First-principles data

beta-HfNI was studied in r2SCAN+D4, where its enthalpy of formation equals -1.64 eV atom⁻¹. Ti$_2$VAl (Fm$\bar{3}$m, No. 225) was studied in PBE, where its atomic volume equals 15.9 Å³ per atom. Within r²SCAN, Li6AgCl8 (Fm-3m) is found to have an atomic volume of 18.2 Å³ per atom. LiY$_2$TeBr$_5$ (Pm, No. 6) was studied in rev-vdW-DF2, where its atomic volume equals 28.2 Å³ per atom. Within r²SCAN, MoMgB₃ (Cmcm) (spin-unpolarized) is found to have an enthalpy of formation of -0.28 eV atom⁻¹. KBaBi (F$\bar{4}$3m, No. 216) was studied in r2SCAN+rVV10, where its enthalpy of formation equals -0.87 eV atom⁻¹. Within r²SCAN, Cs$_2$ZnSiO$_4$ (Cm, No. 8) is found to have a mass density of 5.14 g/cm^3, an energy above the convex hull of competing phases of 16 meV/atom and an atomization energy per atom of 4.64 eV atom⁻¹. Within HSE06, NaLiZr$_2$S$_5$ (C2/m, No. 12) is found to have a calculated smallest direct gap of 2.14 eV. Within HSE06, SrTa$_2$O$_6$ (P4/mmm, No. 123) is found to have an atomic volume of 13.6 Å³ per atom. When SrTa2O6 (Pnma) is measured, the volume is 13.12 Å³/atom (diffraction). Nb$_4$H$_7$ (P$\bar{4}$3m, No. 215) was studied in r²SCAN, where its net magnetic moment μ equals 0.00 μB per atom. KAuO (I4/mmm, No. 139) was studied in rev-vdW-DF2, where its net magnetic moment μ equals 0.00 μB per atom. Li2Th5Sb4O6 (P4mm) was studied in r²SCAN, where its calculated VBM–CBM gap equals 0.00 eV. Within r²SCAN, Li$_2$Ni$_{12}$P$_7$ (P$\bar{6}$, No. 174) is found to have an atomic volume of 11.6 Å³ per atom. Experiment gives it a volume of 12.07 Å³/atom (diffraction). Within HSE06, KYTa$_2$O$_7$ (I$\bar{4}$m2, No. 119) is found to have a calculated smallest direct gap of 4.42 eV, a mass density of 6.62 g/cm^3 and an energy above the convex hull of competing phases of 58 meV/atom. Li2Sr2Te3 (R-3m) was studied in PBE, where its enthalpy of formation equals -1.45 eV atom⁻¹. Within r²SCAN, CaAg2O4 (I41/a) is found to have a ΔE for O$_2$ release of 0.82 eV per molecule and a relative mass loss Δm/m$_0$ for the first O$_2$ release step of 8.0 %.